Simulation summary

ordered Mg<sub>0.2</sub>Zn<sub>0.8</sub>O [P2<sub>1</sub>, #4] by DFT-HSE06 → calculated band gap E<sub>g</sub> 3.1 eV [experiment: Mg0.2Zn0.8O (wurtzite, P63mc): band gap 3.58 eV (film, 300 K, UV-Vis transmittance and reflectance)]
ScBaON [P4/nmm, #129] by r2SCAN+rVV10 → calculated band gap E<sub>g</sub> 1.0 eV